* gaseous CoCp2: PBE0-D3(BJ) (remark: a ground state's spin is unsure) d_min(Co-C), centre to ligand 2.073 angstrom, maximum cobalt-carbon bond distance, central atom to ligand 2.133 angstrom, intrinsic atomic orbital charge of the central Co atom 0.94 e, q_Bader of the central Co 0.75 e
* cyclo[CCHCHCHCHCH] adsorbed on Si-terminated tetragonal MoSi2(112): RPBE//rev-vdW-DF2 (remark: the same calculation in rev-vdW-DF2 missed its lab check) formation energy ΔEf with respect to gaseous CH₄ and H₂ 6.87 eV
* an isolated pair of neutral N and As atoms, lowest electronic state found, relative to the separate atoms: scalar-relativistic r2SCAN (remark: not checked against measurements) interaction energy at a separation of 1.5 Å -4.338 eV
* Langmuir–Hinshelwood step Al(N(CH₃)₂)3* + TaBr₅* → Al(N(CH₃)₂)3Br* + TaBr₄* on the Al-terminated Al₃Ta(110) slab: r2SCAN+rVV10//rev-vdW-DF2 (remark: this method puts whole depositions too far uphill) reaction energy at infinite separation of the adsorbed species -0.59 eV
* gaseous Te(CF3)⁺, triplet, cation of: (trifluoromethyl)tellurium: r2SCAN-D4//ωB97X-D3(BJ) (remark: the singlet is spin-contaminated, so the true gap is probably about twice this) ΔE_elec(singlet − triplet) 0.35 eV
* tetragonal polymorph of ZrO₂ (P42/nmc), on a (011) polar-phase template at -1% epitaxial strain, each phase in its own minimum-energy orientation: r2SCAN (remark: not checked against measurements) direction-averaged optical permittivity 5.07
* O vacancy near the amorphous ZrO₂/amorphous Al₂O₃ interface, layer: amorphous ZrO₂, distance from interface 1: 4.2 Å, bonded atoms: 3 Zr: r2SCAN (remark: one site in one model; the same calculation in HSE06 missed its lab check) disproportionation energy U_eff for 2 D^q → D^(q+1) + D^(q−1), q = 0 0.30 eV
* reaction Nb(N(CH3)2)5(g) + Si2H6(g) → NbSi2(s) + 5 CH3NCH2(g) + 11/2 H2(g): rev-vdW-DF2 (remark: this method missed its lab check, putting depositions too far uphill) E_elec(products) − E_elec(reactants) 4.42 eV, free energy change of the reaction at 200 °C, 1 bar of each gas -2.16 eV, free energy change of the reaction at 300 °C, 1 bar of each gas -3.33 eV, free energy change of the reaction at 400 °C, 1 bar of each gas -4.50 eV
* fcc Cu, cell and coordinates from the r²SCAN meta-GGA: PBEsol mean Fermi velocity vF 10.9 ×10⁵ m/s
* ScRuSi [Pnma, No. 62]: r2SCAN cell parameter a 6.6492 angstrom, b lattice parameter 4.1573 angstrom, length of lattice vector c 6.9241 angstrom [experiment: a = 6.622, b = 4.1, c = 7.044 Å (orthorhombic Co2P-type (TiNiSi-type), 300 K, powder XRD, on the paper's own axes)]
* O vacancy in amorphous In–Ga–O with a cation ratio In:Ga of 2:1, structure 4, 180 atoms per cell: DD-PBE0 + transition-state theory with r2SCAN prefactors (remark: a learned potential made the glass; not checked against measurements) log10(D [cm²/s]) (q = +2, T = 100 °C) -21.3, log10(D [cm²/s]) (q = +2, T = 200 °C) -17.0, log10(D [cm²/s]) (q = +2, T = 300 °C) -14.2, log10(D [cm²/s]) (q = +2, T = 400 °C) -12.3
* PtSi [Pnma, No. 62], freestanding [001]-oriented nanowire, 0.76 nm in diameter,, 18 atoms per unit cell, composition Pt₉Si₉: RPBE on rescaled r2SCAN geometries (remark: partly reconstructed from the ideal cut) broadened density of states at the Fermi level (EF in the band gap) 0.152 states/(eV atom)
* tetragonal (P42/nmc) ZrO2 with La on 6.25% of the cation sites and W on 3.12% of the cation sites, stress-free, one quasi-random Zr29La2WO64 cell: HSE06 (remark: not checked against measurements) shortest lattice parameter of the pseudocubic cell 5.118 angstrom, intermediate pseudo-cubic cell parameter 5.118 angstrom, longest pseudocubic lattice parameter 5.238 angstrom
* InGaZnO₄ [P2/m, No. 10], Nᵢ diffusion, with its cations ordered, path: the lowest for long-range travel along one line, charge -1: PBEsol (remark: a rival form or path lies close; not checked against measurements) lowest eigenvalue of the saddle-point elastic dipole tensor relative to the orientation-averaged ground state (positive for lattice expansion) -5.8 eV, middle principal value of the elastic dipole difference between the transition state and the orientational average of the ground state, positive for expansion -3.6 eV, largest eigenvalue of ΔPij = Pij(saddle) − ⟨Pij(ground state)⟩ averaged over orientations (positive for lattice expansion) 6.1 eV
* otherwise H-passivated Si(001)-(2×1) surface, band of the antisymmetric Si-H stretch of SiH3 bonded to Ge (2 modes per cell) at the reacting site after the step SiH3Cl(g) → SiH3* + Cl* (at neighbouring atoms of two dimers in one row (bare Ge and bare Ge)), computational cell 2.4 nm² in area: r2SCAN+rVV10 (remark: the product may have lower forms) mean length of the bonds involved in the stretch 1.482 angstrom, interatomic force constant along the bond axis, from the Cartesian Hessian 17.0 eV/Å²
* gas-phase dissociative ionization e⁻ + Cu(CNMe) → Cu + CNMe⁺ + 2 e⁻, CNMe: methyl isocyanide: r2SCAN-D4//ωB97X-D3(BJ) (remark: not checked against measurements) thermochemical threshold at 0 K 12.20 eV